First-principles data

Ag3Sr2BaO6 (space group C2/m, no. 12); vdW-DF; volume 16.7 Å³/atom
Al2VHf3C2 (space group P3m1, no. 156); r²SCAN; volume 15.3 Å³/atom
Ni5SiAs (space group P4/mmm, no. 123); SevenNet-0 (machine-learned potential); volume 11.9 Å³/atom
Cu5Ag3 (space group Cmmm, no. 65); EAM (force field); volume 14.3 Å³/atom
ordered Ga0.5Al0.5Bi (space group R3m, no. 160); GGA-PBEsol; volume 31.9 Å³/atom
GaInB2P4 (space group P1, no. 1); MACE-MPA-0+D3(BJ) (machine-learned potential); volume 16.1 Å³/atom
SnGaAlMgAs4 (space group I-4, no. 82); SevenNet-l3i5+D3(BJ) (machine-learned potential); volume 25.2 Å³/atom
GaS (space group Pnnm, no. 58); GGA-PBEsol; volume 22.0 Å³/atom [experimental value: GaS (P63/mmc): volume 21.57 Å³/atom (diffraction)]
SnCuBa (space group C2/m, no. 12); PET-MAD-S 1.6 (machine-learned potential); volume 29.8 Å³/atom
Se (space group C2/c); rev-vdW-DF2; volume 27.9 Å³/atom [experimental value: Se (P21/c): volume 30.13 Å³/atom (diffraction)]
RhTi2 (space group I4/mmm, no. 139); r²SCAN+D3(BJ)-ATM; volume 15.1 Å³/atom
CaSr5 (space group P-62m, no. 189); BEEF-vdW; volume 53.9 Å³/atom
Pb3SSe2 (space group P21/m, no. 11); GGA-PBEsol; volume 27.4 Å³/atom
GaHgCoRh (space group F-43m, no. 216); GGA-PBEsol; volume 14.3 Å³/atom
Ge3N4 (space group I-43d); PET-MAD-S 1.6 (machine-learned potential); volume 11.2 Å³/atom
Cu2Al (space group Cmcm); GGA-PBEsol; volume 12.3 Å³/atom
TaYO4 (space group I41md, no. 109); HSE; volume 13.1 Å³/atom [experimental value: TaYO4 (P2/c): volume 12.21 Å³/atom (diffraction)]
Ag2Au5Zr (space group I4/mmm, no. 139); SevenNet-l3i5 (machine-learned potential); volume 18.5 Å³/atom
Sc4CNS2 (space group P2/m, no. 10); GGA-PBEsol; volume 14.3 Å³/atom
Sn2Te3 (space group C2/m, no. 12); r²SCAN+rVV10; volume 31.8 Å³/atom
Ba2Ca2Ag4Te3SF4 (space group I4mm); r²SCAN; volume 22.1 Å³/atom
SrTeO4 (space group Pbcn); r²SCAN+D3(BJ)-ATM; volume 15.3 Å³/atom [experimental value: volume 15.40 Å³/atom (295 K, diffraction)]
Hg4S3Te (space group Pmn21); Stillinger-Weber (force field); volume 27.0 Å³/atom
Li4SeO5 (space group C2/c); GGA-PBEsol; volume 9.7 Å³/atom